DFT results

yttrium orthotantalate (P-4m2, No. 115), pressure: 12 GPa; revTPSS; average volume per atom: 10.9 Å³ per atom [observed: YTaO4 (P2/c) at ambient pressure: volume = 12.21 Å³/atom (diffraction)]
MoS2, sheet, -2% uniaxial strain along a shortest lattice vector; PBE+SOC; CBM depth below vacuum: 4.18 eV